First-principles data

crystal; space group; system; functional; V/N [Å3/atom]; observed
K2SnGeCl6; #123; at 4 GPa; PET-OMAD-S (machine-learned potential); 27; -
CoCuSi2; #26; +2% biaxial strain in the (001) plane; PBEsol; 12; -
cubic PbTiO3; Pm-3m; started as Pm-3m; LDA+U; 12; PbTiO3 (P4mm): volume 12.63 Å³/atom (diffraction)
Hf3Ti2Ga3; #193; -; PET-OMat-S (machine-learned potential); 18; -
Cs2BaSnI6; #83; -; PBEsol; 50; -
hafnium germanate; #65; -; PBE; 11; HfGeO4 (I41/a): volume 10.34 Å³/atom (diffraction)
monoclinic dilithium carbonate; -; -; PBE+D4; 10; volume 9.74 Å³/atom (diffraction)
GeC3O8; #5; +1% uniaxial strain along [100]; PBEsol; 9; -